{"compound": "cubic Ru2CrSb", "space_group": "Fm-3m, No. 225", "method": "r²SCAN", "shear elastic modulus [GPa]": 98, "Young's modulus E [GPa]": 255}
{"compound": "NdMoBO6", "space_group": "P21", "method": "r²SCAN+rVV10", "bulk modulus B [GPa]": 124}
{"compound": "hexagonal GdPdTl", "space_group": "P-62m, No. 189", "method": "r²SCAN", "mass density [g/cc]": 11.45, "energy relative to the most stable decomposition products [meV atom⁻¹]": -38, "cohesive energy of the solid [eV atom⁻¹]": 4.09, "density of states at the Fermi level [per eV per atom]": 0.55}
{"compound": "orthorhombic Rb3Cu2Ti2Cl13", "space_group": "Pmm2, No. 25", "system": "gap: HSE06, wavelength: 589, thickness: 500", "method": "r²SCAN+rVV10", "computed Kane parameter E_p for the transition across the lowest direct bandgap [eV]": 0.01}
{"compound": "tetragonal Ti3O", "space_group": "I4/mmm, No. 139", "experiment": "Ti3O (P-31c): volume 13.72 Å³/atom (diffraction)", "method": "r²SCAN", "average volume per atom [Å³/atom]": 13.5}
{"compound": "MgRu", "space_group": "Pm-3m", "method": "GGA-PBE", "mass density [g/cc]": 6.78, "cohesive energy of the solid [eV atom⁻¹]": 3.85, "density of states at the Fermi level [per eV per atom]": 1.47}
{"compound": "Fe5Al3O12", "space_group": "P1", "method": "GGA-PBE", "computed energy gap [eV]": 0.51}
{"compound": "cubic MnH2", "space_group": "Fm-3m, No. 225", "method": "r²SCANh", "maximum local magnetic moment [μB]": 3.28, "saturation magnetisation μ_0M_s [T]": 2.07, "ferromagnetic stabilization energy relative to the lowest competing magnetic order [meV per magnetic atom]": 28}
{"compound": "beta-HfNCl", "method": "r²SCAN+D4", "average volume per atom [Å³/atom]": 17.2}
{"compound": "Cs3NiO2(O2)2", "space_group": "P-1", "method": "r²SCAN+U", "average volume per atom [Å³/atom]": 22.7}
{"compound": "tetragonal TlCo2Se2", "space_group": "I4/mmm, No. 139", "method": "GGA-PBEsol", "E_f [eV atom⁻¹]": -0.23}
{"compound": "orthorhombic Ti2SnSb3", "space_group": "Cmcm, No. 63", "method": "r²SCAN", "bulk modulus B [GPa]": 92}
{"compound": "Cs2InGaH4", "space_group": "P21/m", "system": "gap: HSE06, wavelength: 589, thickness: 500", "method": "r²SCAN", "computed Kane parameter E_p for the transition across the lowest direct bandgap [eV]": 1.93}
{"compound": "HgSbO3", "space_group": "P-31m", "method": "r²SCAN+rVV10", "E_f [eV atom⁻¹]": -1.21}
{"compound": "Hf3BN", "space_group": "R-3m", "method": "r²SCAN", "net magnetization [μ_B/atom]": 0.00}
{"compound": "Cr2H2F3", "space_group": "C2/c", "method": "r²SCAN", "average volume per atom [Å³/atom]": 10.2}